Compound	Symmetry	System	Method	Remark	Result	experiment
Ga3Al4PAs6	No. 8	ε_biax = -2% in the (100) plane	HSE06@PBE	-	theoretical smallest direct gap 2.056 eV	-
YVB4	No. 47	-	PET-OMAD-S (machine-learned potential)	without LO-TO splitting	highest zone-center phonon 934 cm-1	-
Al5BN6	No. 146	uniaxial strain ∥ [0001]: +1.2%	PET-MAD-S 1.6+D3(BJ) (machine-learned potential)	-	energy relative to the unstrained cell 1.410 meV/atom; uniaxial stress, positive in tension 4.017 GPa	-
CuAlCl4	No. 10	-	PBE+D4	-	volume 20.8 Å³/atom	CuAlCl4 (Pna21): volume = 25.06 Å³/atom (293 K, diffraction)
Ba2TiSnO6	P4/mmm	+3% uniaxial strain along [110]	LAK	-	volume 14.0 Å³/atom	-
MgTiTa2O8	No. 3	-	MACE-MPA-0 (machine-learned potential)	-	volume 11.4 Å³/atom	-
Mg3Al2N4	No. 15	uniaxial strain ∥ [100]: -1.2%	r²SCAN0	-	theoretical smallest direct gap 5.290 eV	-
Ge4S2SeTe	No. 8	-	DFT (r2SCAN)	doubtful: it includes the strain energy of another functional's geometry	energy relative to the Pm order with 22% unlike pairs -1.864 meV/atom	-
ordered Mg0.75Zn0.25O	No. 12	-	MACE-MPA-0 (machine-learned potential)	-	formation energy -2.49 eV/atom	-
ScMn6Ge6	No. 191	uniaxial strain ∥ [1-100]: +1%	PET-OMat-S (machine-learned potential)	-	volume 14.3 Å³/atom	unstrained ScMn6Ge6 (P6/mmm): volume = 14.33 Å³/atom (diffraction)
B3NPAs	No. 156	-	PET-OMAD-S (machine-learned potential)	-	formation energy -0.10 eV/atom	-
TiO2	No. 136	constrained to the SnO2 lattice	DFT (r2SCAN)	-	mean distance to the nearest neighbour 2.055 Å; mean distance from the Ti site to its 6 nearest neighbours 2.065 Å	-
Li2Nb2O3Se3	R3	-	DFT (PBEsol)	-	density 5.052 g/cm³; mean distance to the nearest neighbour 2.172 Å; lattice constant a 5.787 Å; lattice constant c 16.48 Å; mean distance from the Se site to its 4 nearest neighbours 2.603 Å	-
sulvanite-type Cu3TaSe4	-	uniaxial strain ∥ [111]: -1.5%	hybrid DFT (HSE06)	-	theoretical band gap 2.53 eV	unstrained Cu3TaSe4 (P-43m): band gap = 2.35 eV
ordered MnSe0.5Te0.5	No. 115	-	DFT (PBE)	not the ground state	density 4.495 g/cm³; mean distance to the nearest neighbour 2.630 Å; lattice constant a 4.357 Å; lattice constant c 6.158 Å; mean distance from the Mn site to its 4 nearest neighbours 2.670 Å	-
BaSrTi2O6	P4/mmm	+1.2% biaxial strain in the (110) plane	PET-OMat-S (machine-learned potential)	-	volume 12.9 Å³/atom	-
KLaTi2O6	No. 123	[100]–[001] shear strain: +3.6%	DFT (PBEsol)	-	lowest optical phonon at the zone centre (negative if imaginary) 40.18 cm⁻¹; mean electronic relative permittivity 6.444; long-wavelength refractive index (mean over directions) 2.539	-
KLaSn2O6	No. 123	-	DFT (PBEsol)	-	theoretical band gap 1.45 eV	-
AuPbAlAs2	Pmmm	-	PET-OMat-S (machine-learned potential)	-	lowest optical phonon at the zone centre (negative if imaginary) -68.95 cm⁻¹	-
ordered Sc0.5Al0.5N	No. 12	ε_biax = +0.8% in the (010) plane	DFT (PBE)	-	hole mass (harmonic mean over directions) 0.422 m_e; energy relative to the unstrained cell 1.745 meV/atom; mean in-plane stress, positive in tension 3.715 GPa	-
Cs2Au2I3Cl3	No. 42	uniaxial strain ∥ [001]: +1.2%	PET-OMAD-S+D3(BJ) (machine-learned potential)	-	volume 32.4 Å³/atom	-
ordered SbTe0.5Se0.5	No. 156	ε_biax = -1% in the (0001) plane	HSEsol	doubtful: the step to a band edge, which was taken from another method's bands, may not hold here	theoretical smallest direct gap 0.248 eV	-
Cu2GaInO4	P-3m1	-	DFT (PBEsol)	-	shear modulus (Hill average) 43.60 GPa; Young's modulus (Hill average) 118.9 GPa; elastic constant C11 187.8 GPa; elastic constant C12 85.86 GPa; elastic constant C13 110.6 GPa	-
ordered Sn2.5Ge0.5C2	No. 160	-	MS2	-	theoretical band gap 0.00 eV	-
Mn3GaN	No. 123	-	AM05	not the ground state	magnetic moment 0.00 μB/atom	-
B3Al3N5P	No. 156	-	rev-vdW-DF2	doubtful	electron effective mass 0.72 m_e	-
HfSiO4	No. 65	biaxially strained by -3% in the (001) plane, cell otherwise fixed	DFT (PBE)	-	lowest optical phonon at the zone centre (negative if imaginary) 82.00 cm⁻¹	-
Ga3PAsSb	No. 44	uniaxial strain ∥ [001]: +2.4%	HSE06@PBE	-	theoretical band gap 0.89 eV	-
YTiCoNi	Pmc21	-	DFT (PBE)	-	density of states within about 0.2 eV of the Fermi level 0.941 states/eV per atom	-
cubic antiperovskite MgCNi3	-	ε_biax = -1.6% in the (001) plane	DFT (PBEsol)	-	density of states within about 0.2 eV of the Fermi level 0.842 states/eV per atom; energy relative to the unstrained cell 7.016 meV/atom; mean in-plane stress, positive in tension -6.787 GPa	-
10H-ZnS	-	ε_biax = -1.6% in the (10-10) plane	PET-MAD-S 1.6 (machine-learned potential)	-	energy relative to the unstrained cell 4.127 meV/atom; mean in-plane stress, positive in tension -2.163 GPa	-
Ti2NbVSi4	No. 47	ε_biax = -1.5% in the (001) plane	PET-MAD-S 1.6 (machine-learned potential)	-	energy relative to the unstrained cell 3.322 meV/atom; mean in-plane stress, positive in tension -2.490 GPa	-